Simulation summary

- M'-yttrium orthotantalate: HSE06@PBE (remark: doubtful: the step to a band edge, which was taken from another method's bands, may not hold here) calculated bandgap energy 5.94 eV; vs lab value: optical gap = 5.1 eV (at an unstated temperature, from absorption and luminescence, on a powder)
- zinc-blende cadmium(II) sulfide, +2% (001) biaxial strain: PBE calculated bandgap energy 0.93 eV; vs lab value: unstrained CdS (sphalerite, F-43m): band gap = 2.42 eV (298 K)
- trigonal Al$_{2}$InGa$_{3}$Sb$_{6}$ (P31m), +2.4% (0001) biaxial strain: LDA calculated bandgap energy 0.00 eV
- rhombohedral ordered Ga$_{0.5}$Al$_{0.5}$N (R3m), -1.5% [11-20] uniaxial strain: LDA calculated bandgap energy 2.73 eV
- rhombohedral ordered AlAs$_{0.5}$Sb$_{0.5}$ (R3m), +0.8% (10-10) biaxial strain: LDA calculated bandgap energy 0.48 eV
- orthorhombic barium titanium oxide, under 2.5 GPa: GW (G0W0 from PBE) calculated bandgap energy 3.50 eV; vs lab value: BaTiO3 (perovskite): band gap = 3.2 eV (approximate, undoped)
- HfMoS3 (P21/m): LDA calculated bandgap energy 0.00 eV
- cubic K$_{2}$TaNbO$_{6}$ (Fm-3m): PBEsol calculated bandgap energy 1.80 eV; vs lab value: KTa0.5Nb0.5O3 (alloy): band gap = 3.6 eV
- HfCl4 (P2/c), +1% uniaxial strain along [100]: HSE06@PBE calculated bandgap energy 5.44 eV
- orthorhombic ordered Hf$_{0.25}$Ti$_{0.75}$O$_{2}$ (Immm): PBEsol calculated bandgap energy 1.91 eV
- monoclinic MgHg$_{3}$ZnTe$_{5}$ (Cm): optB86b-vdW (remark: doubtful: the gap is so narrow that the bands may be crossed or inverted) calculated bandgap energy 0.08 eV
- InAlN2 (Cm): HSEsol calculated bandgap energy 2.15 eV; vs lab value: Al0.5In0.5N (alloy, wurtzite, P63mc): optical gap = 2.56 eV (film, sputtered on sapphire, degenerate n-type 10^20-10^21 cm-3, Burstein-Moss shifted)